Calculated properties

r²SCAN predicts that As-site Se in Ga₃AsSb₂ (I4̄m2) (1/5 substitution) has a substitution energy of 0.31 eV.
PET-MAD-S 1.6 (machine-learned potential) predicts that HfZr3Nb4N8 (P-6m2) has an energy of formation of -1.66 eV/atom.
r²SCAN predicts that a two-dimensional crystal of PtSnS₂Se₂ (Pm) (1 ML) (remark: doubtful) has an ionization energy of 5.71 eV.
r²SCAN predicts that Sc3AlInN5 (Imm2) (remark: doubtful: it includes the strain energy of another functional's geometry) has an energy of mixing from Sc3In2N5 and Sc3Al2N5 in the Immm structure of 40.02 meV/atom.
HSE06@PBE gives the (010) surface of HfZrO4 (Pc) (5.0 Å film) an electron affinity of 3.13 eV.
r²SCAN gives TiGeSi (F222) a lattice constant a of 4.901 Å, a lattice constant b of 8.429 Å and a lattice constant c of 8.647 Å.
PET-OMat-S+D3(BJ) (machine-learned potential) gives ordered SnS₀.₅Se₁.₅ (Pc) a volume of 25.0 Å³/atom.
SevenNet-0 (machine-learned potential) gives a neutral Cr-on-Cd antisite in spinel CdCr2S4 (Fd-3m) (28-atom cell, from the pure elements) a defect formation energy of 0.26 eV.
r²SCAN gives PdPtSi (C2/m) a density of states within about 0.2 eV of the Fermi level of 0.296 states/eV per atom.
RPBE predicts that ordered K₀.₂₅Rb₀.₇₅CdCl₃ (Im3̄m) (remark: doubtful: it includes the strain energy of another functional's geometry) has an energy of formation of -1.39 eV/atom.
GGA-PBE gives a (110) slab of HgPdMgLi (F4̄3m) (thickness t = 4.6 Å) a surface energy of 0.75 J/m2.
GGA-PBEsol gives half-Heusler CoZrSb a lattice constant a of 6.024 Å, a density of 8.264 g/cm³, a mean distance to the nearest neighbour of 2.608 Å and a mean distance from Sb to its 4 nearest neighbours of 2.608 Å. Experiment gives it a = 6.074 Å (300 K, powder XRD).
GGA-PBEsol predicts that monoclinic lithium zirconate has a lattice constant a of 5.332 Å, a lattice constant b of 9.021 Å, a lattice constant c of 5.366 Å, a density of 4.239 g/cm³, a mean distance to the nearest neighbour of 2.077 Å and a β of the conventional cell of 111.6 °. Experiment gives Li2ZrO3 (C2/c) a = 5.422, b = 9.022, c = 5.419 Å (neutron powder diffraction, on the paper's own axes) and a density of 4150 kg/m³ (298 K, theoretical density).
r²SCAN gives N-site As (next to 6 Hf) in AlTi₂Hf₂N₃ (P6₃/mmc) (16.7% As-doped) a lattice constant a of 3.155 Å, a lattice constant c of 24.87 Å, a mean distance from the doped site to its 6 nearest neighbours of 2.687 Å and a change in volume per atom of 7.385 %.
LDA gives In substituting for Sn (next to 1 Ge and 3 Si) in Sn2Ge5Si (P3m1) (25% In) (remark: doubtful: the smearing may have much effect on the result) a net spin moment of the cell of 0.113 μB and a largest spin moment on one atom of 0.022 μB.
WC predicts that VCrAs2 (Pmc21) has a density of states within about 0.2 eV of the Fermi level of 0.811 states/eV per atom.
r²SCAN predicts that O-site N in TlNaO₂ (R3̄m) (1/14 substitution) has a lattice constant a of 3.388 Å, a lattice constant c of 16.33 Å, a mean distance from the doped site to its 6 nearest neighbours of 2.431 Å and a change in volume per atom of 0.740 %.
GGA-PBEsol gives a neutral missing Zn atom (site 2 of 2) in ordered Mg₀.₂Zn₀.₈O (Imm2) (30-atom cell, chemical potentials of the pure elements) a defect formation energy of 5.63 eV.
GGA-PBE gives a two-dimensional crystal of C₂AsPTe (remark: doubtful: it includes the strain energy of another functional's geometry) an energy of mixing from C2As2Te and C2P2Te as such sheets of -12.05 meV/atom.
r²SCAN+rVV10 predicts that a (110) slab of TiHf₃CN₃ (P4mm) (thickness t = 9.0 Å) (remark: doubtful) has a density of states within about 0.2 eV of the Fermi level of 0.338 states/eV per atom.
PET-MAD-S 1.6 (machine-learned potential) predicts that Cd-site Ga in ordered Mg₀.₂₅Cd₀.₂₅Zn₀.₅O (Pmm2) (in-plane biaxial strain of -3%, (100)-oriented ({100} in the tetragonal setting), 1 of 4 sites doped) has a substitution energy of -2.08 eV.
LDA gives the (100) surface of Si3GeSn2 (Imm2) (6.2 Å film, hydrogen-capped) a calculated band gap of 0.97 eV.
GGA-PBEsol predicts that Ti₂BSn (P6₃/mmc) has a lattice constant a of 3.223 Å and a lattice constant c of 13.85 Å.
GGA-PBEsol gives Zn₂NCl (Pna2₁) a lattice constant a of 6.094 Å, a lattice constant b of 7.253 Å, a lattice constant c of 5.882 Å, a density of 4.604 g/cm³, a mean distance to the nearest neighbour of 2.029 Å and a shortest distance between two atoms of 1.869 Å. Measurements on Zn2NCl (Pna21) find a = 6.137, b = 7.394, c = 5.94 Å (293 K, X-ray diffraction, on the paper's own axes).
LDA gives SnCN₂H₅I₃ (Amm2) a volume of 19.5 Å³/atom. As measured, it has a volume of 21.13 Å³/atom (340 K, diffraction).
PBE+D3(BJ) predicts that a sheet of SnSSe (Cm) (1 layer) has a mean distance to the nearest neighbour of 2.624 Å, a height between the outermost atoms of 3.254 Å, a lattice constant a of 3.741 Å and a lattice constant b of 19.40 Å.
LDA predicts that Ga-site Zn (next to 1 As and 3 Sb) in ordered GaP₀.₄As₀.₂Sb₀.₄ (R3m) (20% Zn-doped) has a calculated gap between filled and empty levels of 0.000 eV.
LDA predicts that a (100) slab of β-tin (thickness t = 11.6 Å) has a density of states within about 0.2 eV of the Fermi level of 0.546 states/eV per atom.
PBE+D3(BJ) gives a (112̄0) slab of BeCdSeTe (P3m1) (thickness t = 6.2 Å) a calculated band gap of 2.10 eV.
LDA gives Si substituting for Al in AgAl (P-6m2) (under -0.8% of biaxial strain in the (0001) plane, 12.5% Si) a lattice constant a of 2.874 Å, a lattice constant c of 4.355 Å, a mean distance from the doped site to its 12 nearest neighbours of 2.813 Å and a change in volume per atom of -0.177 %.
GGA-PBE predicts that bismuth tantalate (Cmmm) has a lattice constant a of 7.257 Å, a lattice constant b of 7.396 Å, a lattice constant c of 3.251 Å, a density of 8.639 g/cm³, a mean distance to the nearest neighbour of 2.057 Å and a mean distance from Ta to its 6 nearest neighbours of 2.030 Å. In the lab, BiTaO4 (phase not stated) shows a density of 9.149 g/cm³ (from XRD lattice parameters).
GGA-PBE gives the (10-10) surface of TaN (P-62m) (15.1 Å film) a mean distance to the nearest neighbour of 2.048 Å, a distance between the film's outermost nuclei of 13.57 Å and a shortest distance between two atoms of 1.926 Å.